DFT results

formula  symmetry  system  method  remark  result  expt.
orthorhombic lanthanum indate  Pnma  -  SevenNet-l3i5 (machine-learned potential)  -  formation energy -2.52 eV/atom  -
orthorhombic Ru-Co-Ni-Al compound RuCo<sub>2</sub>Ni<sub>2</sub>Al<sub>5</sub>  Amm2  -  r²SCAN  -  formation energy -0.65 eV/atom  -
Hg3Zn5SSe7  Pm  Ga substituting for Hg (next to 4 Se), 1 in 6  HSE  -  calculated maximum gap around the Fermi energy 1.209 eV; calculated HOMO-LUMO energy gap ΔE<sub>HL</sub> 0.000 eV  -
L21 HfNi<sub>2</sub>Ga  -  -  r²SCAN  -  cell volume per atom 13.6 Å³/atom  volume = 13.81 Å³/atom (diffraction)
orthorhombic vanadium tungsten carbide (VW<sub>3</sub>C<sub>4</sub>)  Fmm2  -  r²SCAN  -  formation energy -0.20 eV/atom  -
hexagonal scandium titanium tin nitride (ScTiSnN)  P6<sub>3</sub>mc  (11-20) slab, t<sub>film</sub> = 7.9 Å  r²SCAN+SOC  -  workfunction 3.40 eV  -
tetragonal Ca-Pt-In-Al compound Ca<sub>2</sub>Pt<sub>3</sub>InAl<sub>4</sub>  P-4m2  -  PET-OMat-S (machine-learned potential)  -  incompressibility 89 GPa  -
tetragonal Sc-Zr-Cu compound Sc<sub>4</sub>ZrCu  P4/mmm  neutral Sc-on-Cu antisite (Sc<sub>Cu</sub>), 24-atom cell, chemical potentials of the pure elements  r²SCAN+rVV10  -  energy of formation 1.78 eV  -
monoclinic ordered Sr<sub>0.2</sub>Ca<sub>0.8</sub>S(110) slab  C2/m  t<sub>film</sub> = 11.4 Å  HISS  -  VBM depth below vacuum 5.49 eV  -
tetragonal ordered InP<sub>0.2</sub>As<sub>0.8</sub>(100) slab  I4/mmm  t<sub>film</sub> = 4.0 Å  r²SCAN+SOC  doubtful: it includes the strain energy of another functional's geometry  specific surface energy 0.47 J/m²  -
MoRhP  Pnma  (010) surface, 5.8 Å film  r²SCAN  -  specific surface energy 2.40 J/m²  -
Hg6TeSSe4  Cm  -  Stillinger-Weber (force field)  -  polycrystalline transverse sound velocity 1.512 km/s; θ<sub>D</sub> from elastic constants 165.6 K  -